Computed values

Calculations on monoclinic Al2GaB2P5 (Cm) ([010] axis strained uniaxially by +3%) with DSH yield a theoretical Eg^dir of 1.511 eV. Calculations on cubic TiRuTe (F-43m) with GW (G0W0 from PBEsol) yield a theoretical Eg^dir of 1.205 eV. Calculations on hexagonal KIrO2 (P63/mmc) with MN15 yield a theoretical Eg^dir of 5.599 eV. With M06-SX, we obtain for CuTaO3 (C2/m) a theoretical Eg^dir of 3.519 eV. Experiment gives CuTaO3 (R-3c) a band gap of 2.23 eV (powder, diffuse reflectance). Calculations on rhombohedral Ba2BiTaO6 (R-3) ((10-10)-plane biaxial strain: +2%, cell clamped out of plane) with HISS (remark: doubtful: the cells may differ in a second way, such as a distortion that only some of them made, so their differences needn't come from the stated change) yield a theoretical Eg^dir of 4.187 eV. When Ba2BiTaO6 (R-3) is measured, the band gap is 3.2 eV (film, 40 nm, optical absorption). With DD-r2SCANH, we obtain for trigonal ZrSnPtS6 (P3m1) a theoretical Eg^dir of 2.080 eV. Calculations on orthorhombic AlO (Imm2) (lattice fixed to that of GaO) with HSE06 yield a theoretical Eg^dir of 3.712 eV. Calculations on Al4AsSb3 (Pmm2) with HSE06 yield a theoretical Eg^dir of 1.487 eV. Calculations on tetragonal BeGeN2 (I-42d) ((001)-plane biaxial strain: +0.8%) with HSE06 yield a theoretical Eg^dir of 4.469 eV. In the lab, unstrained BeGeN2 (Pmc21) shows a band gap of 4.9 eV (powder, diffuse reflectance). With r2SCANh, we obtain for AuCu2PSe4 (I-42m) a theoretical Eg^dir of 0.769 eV. Calculations on monoclinic Ag2Al2SSe3 (C2) (+3.6% strain along [100], no Poisson relaxation) with OFR2 yield a theoretical Eg^dir of 1.399 eV. With AM05, we obtain for Li2BaCaAs2 (P-3m1) a theoretical Eg^dir of 0.846 eV. Calculations on monoclinic C2I4S2 (P21/c) with evGW0@r2SCAN yield a theoretical Eg^dir of 2.917 eV. With HSE06, we obtain for RbRhS2 (R-3m) a theoretical Eg^dir of 2.397 eV. With mBEEF, we obtain for tetragonal TiGeO4 (I-4m2) a theoretical Eg^dir of 3.128 eV. With HSE06, we obtain for monoclinic Na2YBiTe4 (P2/m) ((100)-plane biaxial strain: +2%, cell clamped out of plane) a theoretical Eg^dir of 1.985 eV. Calculations on anatase TiO2 (I41/amd) (+1.6% uniaxial strain along [001], other dimensions held) with HSE06 yield a theoretical Eg^dir of 4.013 eV, an E_strain of 1.663 meV/atom and a tension-positive uniaxial stress of 3.560 GPa. When unstrained TiO2 (anatase, I41/amd) is measured, the smallest direct gap is 3.5 eV. With HSE06, we obtain for KTlSeS (Ima2) (+1.5% uniaxial strain along [010]) a theoretical Eg^dir of 2.124 eV. Calculations on orthorhombic Ge3Si3C2 (Pmm2) with HSE12s yield a theoretical Eg^dir of 0.366 eV. Calculations on rhombohedral KInC2O6 (R-3) with r2SCAN+D3(BJ)-ATM yield a theoretical Eg^dir of 4.828 eV. Calculations on tetragonal PbF4 (I4/mmm) ((001)-plane biaxial strain: +1%) with optB86b-vdW yield a theoretical Eg^dir of 2.102 eV. Calculations on orthorhombic Mg3ZnO4 (Pmmm) ([010] axis strained uniaxially by -3%) with PBEsol yield a theoretical Eg^dir of 3.612 eV. With EV93, we obtain for In6P4SbAs (Cm) (-3% biaxial strain in the (010) plane) a theoretical Eg^dir of 0.586 eV. Calculations on tetragonal CdSnN2 (I-42d) with mTASK yield a theoretical Eg^dir of 0.291 eV. Calculations on MgLa2GeO6 (R-3) with HSE06 yield a theoretical Eg^dir of 6.109 eV. Calculations on rhombohedral NaBiSSe (R3m) with HSE06 yield a theoretical Eg^dir of 2.099 eV. Calculations on zinc-blende BeS (F-43m) ([110] axis strained uniaxially by +2%) with HSE06 yield a theoretical Eg^dir of 6.669 eV. Calculations on hexagonal PbAl2O4 (P6322) with HSE06 yield a theoretical Eg^dir of 4.562 eV. With r2SCAN, we obtain for B2PAs (P-4m2) (+1.5% biaxial strain in the (100) plane) a theoretical Eg^dir of 1.388 eV. With SCAN+rVV10, we obtain for orthorhombic Cu2InGaSe2S2 (Fmm2) a theoretical Eg^dir of 0.309 eV. Experiment gives Cu2InGaSe2S2 (alloy, I-42d) a band gap of 1.56 eV (nanostructure, 295 K, optical absorption). With MS0, we obtain for trigonal Hf3S3Se2Te (P3m1) ((0001)-plane biaxial strain: +2.25%, cell clamped out of plane) (remark: doubtful: the gap is so narrow that the bands may be crossed or inverted) a theoretical Eg^dir of 0.420 eV. With r2SCAN+rVV10, we obtain for layered LiCoO2 (R-3m) (+3.6% uniaxial strain along [1-100]) a theoretical Eg^dir of 1.868 eV.